Experiment gives unstrained AuCu3 (Pm-3m) a volume of 13.08 Å³/atom (diffraction).
Task: estimate the EAM (force field) result for L12 AuCu3 (under uniaxial strain of +1% in the [001] direction).
Answer: mean atomic volume 13.0 A^3/atom

Q: What does MACE-MPA-0 (machine-learned potential) give for orthorhombic CdZnSSe (Pmc2_1, No. 26) (under uniaxial strain of +2.4% in the [010] direction)?
A: The mean atomic volume is 25.1 A^3/atom.

Q: What does PBE+U give for cubic BaMn3Ni4O12 (Im-3, No. 204)?
A: The mean atomic volume is 10.5 A^3/atom.

Q: What does PBE+D3(BJ) give for trigonal WSSe (P-3m1, No. 164) ((0001)-plane biaxial strain: +2.4%)?
A: The mean atomic volume is 19.4 A^3/atom.

Task: estimate the optB88-vdW result for orthorhombic ScInGaN3 (Imm2, No. 44) ((001)-plane biaxial strain: -2.4%).
Answer: mean atomic volume 14.0 A^3/atom

Task: estimate the rev-vdW-DF2 result for SnMoTe4 (P-3m1).
Answer: mean atomic volume 28.3 A^3/atom

In the lab, TiO2 (P42/mnm) shows a volume of 10.41 Å³/atom (diffraction).
Q: What does LDA give for TiO2(B)?
A: The mean atomic volume is 11.6 A^3/atom.

Task: estimate the PBE+D3(BJ) result for CsSnClI2 (Pmmm) (-1.5% uniaxial strain along [010]).
Answer: mean atomic volume 41.2 A^3/atom

Task: estimate the GGA-PBE result for monoclinic HfSi2N4 (Pm, No. 6).
Answer: mean atomic volume 12.4 A^3/atom

Task: estimate the GGA-PBEsol result for rhombohedral In3ScO6 (R3, No. 146) ((0001)-plane biaxial strain: -1.5%).
Answer: mean atomic volume 12.3 A^3/atom

Task: estimate the GGA-PBEsol result for monoclinic PtPd2NiSi4 (Pm, No. 6).
Answer: mean atomic volume 14.0 A^3/atom

Task: estimate the PET-OMat-S (machine-learned potential) result for RuFeTe2Se2 (P2/m).
Answer: mean atomic volume 20.1 A^3/atom

Task: estimate the MS2 result for monoclinic SnGe2SiO8 (C2/m, No. 12) ((001)-plane biaxial strain: -1%).
Answer: mean atomic volume 9.6 A^3/atom

In the lab, Ti (Im-3m) shows a volume of 17.68 Å³/atom (298 K, diffraction).
Task: estimate the revTPSS result for bcc Ti.
Answer: mean atomic volume 16.8 A^3/atom

Q: What does GGA-PBEsol give for tetragonal TaRuNiAl (P4mm, No. 99)?
A: The mean atomic volume is 13.8 A^3/atom.

When Pr2CuO4 (I4/mmm) is measured, the volume is 13.69 Å³/atom (diffraction).
Task: estimate the GGA-PBEsol result for tetragonal Pr2CuO4 (I4/mmm, No. 139).
Answer: mean atomic volume 12.8 A^3/atom